| compound | space group | system | functional | volume [Å³ per atom] | measured |
|---|---|---|---|---|---|
| LuMgCu4 | F-43m | - | r2SCAN meta-GGA | 15 | - |
| BeCoRhO<sub>4</sub> | Pnma | - | HSE06 hybrid DFT | 9 | - |
| Sc2ZrRu2Zn2 | I4/mmm | - | GGA-PBEsol | 17 | - |
| Cu2SiO3 | Cmc21 | - | r2SCAN meta-GGA | 13 | - |
| Y11W12SiO48 | P1 | - | r2SCAN+U | 13 | - |
| RbAsS6 | Pc | nonmagnetic calculation | r2SCAN+rVV10 | 28 | - |
| Sc<sub>2</sub>SiTe | R-3m | - | r2SCAN+rVV10 | 23 | - |
| PmCdF5 | P-1 | - | r2SCAN+rVV10 | 13 | - |
| NaGaSnP<sub>2</sub> | R3m | - | r2SCAN+rVV10 | 23 | - |
| SrLaInS4 | Pnma | - | r2SCAN+rVV10 | 24 | - |
| Be<sub>3</sub>BN<sub>3</sub> | P6<sub>3</sub>mc | - | r2SCAN meta-GGA | 7 | - |
| La<sub>8</sub>Ni<sub>4</sub>Br<sub>7</sub> | C2/m | - | r2SCAN meta-GGA | 28 | volume = 27.15 Å³/atom (293 K, diffraction) |
| CuPS | P2<sub>1</sub>3 | - | r2SCAN meta-GGA | 16 | - |
| InN (indium(III) nitride) | P4<sub>2</sub>/mnm | - | r2SCAN+rVV10 | 16 | InN (P63mc): volume = 15.39 Å³/atom (diffraction) |
| WPt | R-3m | - | r2SCAN meta-GGA | 15 | - |
| Ni<sub>6</sub>Cu<sub>3</sub>Ga<sub>2</sub>Si | I4/mmm | - | r2SCAN meta-GGA | 11 | - |